Simulation summary

At the r2SCAN+rVV10 level, hexagonal LiScCrSe3 (space group No. 182) shows a theoretical density of 4.78 g/cm³, a signed distance to the hull of all other phases (positive above) of 52 meV per atom, an atomisation energy per atom of 4.36 eV atom⁻¹ and a DOS(E_F) of 0.15 per eV per atom.
At the r2SCAN+U+rVV10 level, monoclinic Tl3MnBr5 (space group No. 15) shows a V/N of 30.0 Å³ per atom.
According to GGA-PBE, orthorhombic BaPBr (space group No. 63) has a V/N of 31.5 Å³ per atom.
When FeO (Fm-3m) is measured, the ordered moment is 4.03 μB (for Fe, for the composition Fe₀.₉₉O, at 8 K, by neutron diffraction, on a powder). According to r2SCANh, tetragonal FeO (space group No. 131) has a site magnetic moment (max.) of 3.39 μ_B, a net magnetization of 0.00 T and an energy of the lowest non-ferromagnetic order relative to the ferromagnetic state of -94 meV per magnetic atom.